Computed values

Sr$_3$Ge$_2$O$_7$(011) slab [P2$_1$/m] by r2SCAN+rVV10 (remark: perhaps lowered by a distortion) -> surface energy γ 0.63 J/m²
intermetallic TbPd5Al2 [I4/mmm] by DFT (r2SCAN) -> bulk modulus K 149 GPa
BaAg$_2$SiS$_4$ [I222] by r2SCAN+rVV10 -> formation enthalpy -1.07 eV atom⁻¹
CuBe35Se36 [Cm] by DFT (r2SCAN) -> maximum local magnetic moment 0.33 μB, magnetisation μ$_{0M}$ 0.00 T, energy by which FM order is favored over the best competing order -6 meV per magnetic atom
K2(N3)Br [R-3m] by hybrid DFT (HSE06) -> average volume per atom 26.6 A^3/atom
Sr2Rh [P-3m1], (0001) surface by DFT (r2SCAN) -> H adsorption energy (r2SCAN) -0.793 eV, energy of adsorption of CO (r²SCAN meta-GGA) -1.89 eV, E$_{ads}$(H) − E$_{ads}$(CO) (r²SCAN) 1.10 eV
Mg$_7$SiN$_6$ [Ibam] by DFT (r2SCAN) -> shear modulus G 90 GPa, E-modulus 220 GPa
Zr3O4Te2 [I4/mmm], neutral O vacancy by DFT (r2SCAN) -> M$_{tot}$(with vacancy) − M$_{tot}$(pristine) 0.00 μB
intermetallic Nb$_5$In$_2$ [I4/mmm] by DFT (r2SCAN) -> average volume per atom 19.1 A^3/atom
ThNi$_3$Si$_2$ (thorium nickel silicide) [Imma] by DFT (r2SCAN) -> bulk modulus K 166 GPa
intermetallic Ta$_6$W(32-51) slab [R-3] by r2SCAN+rVV10 -> surface energy γ 3.23 J/m²
HgGa$_2$S$_2$ (mercury gallium sulfide) [R-3m] by hybrid DFT (HSE06) -> calculated smallest direct band-gap energy E$_g$,dir 1.85 eV
BaPdGa [Pnma] by DFT (r2SCAN) -> ρ 6.63 g/cm3, energy relative to competing phases 92 meV per atom, cohesive energy of the solid 3.61 eV atom⁻¹, DOS at E$_F$ 0.65 per eV per atom
Fe8Co [I4/mmm], (110) surface by RPBE -> RPBE ΔE$_{ads}$(*H) -0.57 eV, RPBE ΔE$_{ads}$(*Cl) -1.43 eV, RPBE adsorption energy of H relative to that of Cl 0.86 eV
SrPb$_2$O$_3$ (strontium lead oxide) [Pnma], (101) surface by DFT (r2SCAN) -> surface energy γ 0.38 J/m²
Ho$_2$O$_2$Se [P-3m1] by DFT (r2SCAN) (remark: 4f moments left out) -> magnetic moment per atom 0.00 Bohr magnetons per atom
Cs$_4$MnF$_6$ (cesium manganese fluoride) [R-3c], gap: HSE06, wavelength: 589, thickness: 500 by r2SCAN+U with independent particles and HSE06's gap, at long wavelengths -> static refractive index in the independent-particle approximation 1.53, independent-particle birefringence Δn in the long-wavelength limit 0.000
Y$_{10}$Tl$_4$C$_3$ (yttrium thallium carbide) [I4/mmm] by DFT (r2SCAN) -> calculated E$_g$ 0.00 eV
Mn3N [P6322] by r2SCAN+rVV10 -> surface energy of the most stable facet and termination 1.81 J/m², Φ (lowest-energy face, lowest-energy termination) 3.50 eV
ReGe$_{53}$ (rhenium germanide) [F-43m] by DFT (r2SCAN) -> ρ 5.43 g/cm3, energy relative to competing phases 56 meV per atom, cohesive energy of the solid 3.89 eV atom⁻¹, DOS at E$_F$ 0.09 per eV per atom
Cs$_8$FeAu$_8$I$_{16}$Br$_7$ [P1] by r2SCAN+rVV10 -> average volume per atom 38.3 A^3/atom
BaYCl$_5$ (barium yttrium chloride) [C2/c] by DD-r2SCANH with spin-orbit coupling -> calculated E$_g$ 6.78 eV
LiGe$_3$SbTe$_5$ [P1] by hybrid DFT (HSE06) -> magnetic moment per atom 0.00 Bohr magnetons per atom
CaZn$_7$(O$_2$)$_8$ [R-3] by r2SCANh -> magnetic moment per atom 0.00 Bohr magnetons per atom
TbPd5Ge (terbium palladium germanide) [P4/mmm] by DFT (PBEsol) -> bulk modulus K 157 GPa
NdTiGe (neodymium titanium germanide) [P4/nmm] by DFT (r2SCAN) -> formation enthalpy -0.75 eV atom⁻¹
Sr$_2$ZnMoO$_6$ (strontium zinc molybdenum oxide) [P2$_1$/c] by r2SCAN+rVV10 -> magnetic moment per atom 0.00 Bohr magnetons per atom
Zn$_3$Te$_2$Se(010) slab [Imm2] by DFT (r2SCAN) -> IP 5.49 eV
alpha-PbO2-type SnO2 [Pbcn] by DFT (r2SCAN) -> average volume per atom 11.9 A^3/atom [measured: SnO2 (P42/mnm): volume 11.91 Å³/atom (diffraction)]
TiNb2O6 [P321], (11-21) surface by DFT (r2SCAN) -> surface energy γ 1.07 J/m²
Fe2Co2Al7 [I4/mmm] by DFT (r2SCAN) -> RMS Fermi velocity v$_F$,rms 3.26 10⁵ m/s, Drude plasma frequency for E ∥ a 2.57 eV, Drude plasma frequency for E ∥ b 2.57 eV, c-axis plasma energy ħω_p 0.53 eV
beta-WB [Cmcm] by DFT (r2SCAN) -> elongation ratio of the Wulff shape 1.05, flatness of the crystal's equilibrium form 1.06, largest {hkl} Wulff area fraction 65 %, surface energy weighted by Wulff facet area fractions 2.43 J/m², nanoparticle formation energy (size 5 nm) -0.155 eV atom⁻¹, Wulff crystal sphericity 0.90